| Formula | Symmetry | Case | Functional | Remark | Result | measured |
|---|---|---|---|---|---|---|
| ordered AgBr₀.₅I₀.₅ | R3m, rhombohedral | - | GFN1-xTB (tight binding) | without LO-TO splitting | highest phonon wavenumber at q = 0 (without LO–TO splitting) 150 cm^-1 | - |
| ordered In₀.₅Al₀.₅N | P3m1, trigonal | -0.75% [0001] uniaxial strain | PBEsol | - | a-axis length 3.311 Å; lattice parameter c 5.401 Å; theoretical density 5.500 g/cc; average nearest-neighbor distance 1.949 Å; shortest center-to-vertex distance in the In coordination polyhedron 2.088 Å; distance from indium to the furthest atom in its first coordination sphere 2.165 Å | - |
| Sr2TiCrO6 | P4/mmm | - | PBEsol | - | net magnetization 0.20 μ_B/atom | - |
| AgGaS2 | Pmn21 | - | PET-OMAD-S (machine-learned potential) | - | cell volume per atom 21.3 Å3/atom | AgGaS2 (I-42d): volume 21.30 Å³/atom (diffraction) |
| Ge₂In₂STe₄ | Cm, monoclinic | at p = 8 GPa | r2SCAN | - | a-axis length 12.56 Å; b-axis length 5.677 Å; lattice parameter c 8.738 Å; theoretical density 6.893 g/cc; average nearest-neighbor distance 2.686 Å; shortest center-to-vertex distance in the S coordination polyhedron 2.531 Å | - |
| HgPSeS₂ | - | two-dimensional crystal, with the lattice vectors of HgSbSeS₂ | HSE06@PBE | - | valence band maximum below the vacuum level 6.72 eV | - |
| Gd2Ni14Sn3 | R3m | - | PBE+U | - | formation enthalpy -0.26 eV atom⁻¹ | - |
| ordered GaAs₀.₇₅P₀.₂₅ | P4̄3m, cubic | - | PBEsol | - | cell volume per atom 22.0 Å3/atom | - |